[VASP (PBEsol)] ZnTe with 10^19.5 arsenic dopant atoms per cubic centimetre, synthesized at 1000 °C with the anion share set to 0.35: log10 p (cm^-3) = 19.51, acceptor level measured from the valence-band edge = 0.0447 eV, log10(compensating charge concentration [cm^-3]) = 14.57, dopant supersaturation = -0.503 eV
[r2SCAN] CsCuThTe3 [Cmcm, No. 63]: theoretical density = 6.03 g/cm^3, formation energy ΔEcp relative to the most competing phases = -52 meV atom⁻¹, cohesive energy Ec = 4.10 eV per atom
[VASP (HSE06 single points, Freysoldt)] threefold-coordinated oxygen vacancy adjacent to Mg in ZrO2 at Δμ(O) = −4.5 eV (remark: Fermi level 2 eV below the conduction edge): energy of formation = 1.92 eV
[PBEsol] doped In4AsP3 (2e16 cm⁻³, 0.8 µm thick): ΔEf relative to the binaries = 4.5 meV atom⁻¹
[HSE06] CsCuH2S2 [P2_1/c, No. 14]: calculated band-gap energy = 4.0 eV
[HSE06+D3] h-BN [P63/mmc]: average volume per atom = 9 Å3/atom; vs observed: volume 9.04 Å³/atom (diffraction)
[our DFT code (PBEsol)] SiC: 4H-SiC with 1 B, 2 C and 1 O added, and 1 Si removed, in charge state −1, structure 45c04e: relative energy (starting structure = 0) = -1.73 eV
[r2SCAN] CaGaSi [I4_1md, No. 109]: calculated band-gap energy = 0.0 eV; vs observed: CaGaSi (phase not stated): band gap 0 eV (a metal, no gap)
[r2SCAN] CaSmSi2 [Pmmn, No. 59] (remark: 4f moments left out): net spin moment = 0.0 μB per atom
[r2SCAN] Cs2PO3 [C2/m]: self-trapping energy EST of a hole = 1.08 eV, ε_STH − ε_VBM = 2.49 eV
[r2SCAN] Zr3AlN [Cmcm, No. 63]: calculated band-gap energy = 0.0 eV
[r2SCAN+rVV10] BaSrCu2 [P63mc]: heat of formation = 0.0 eV per atom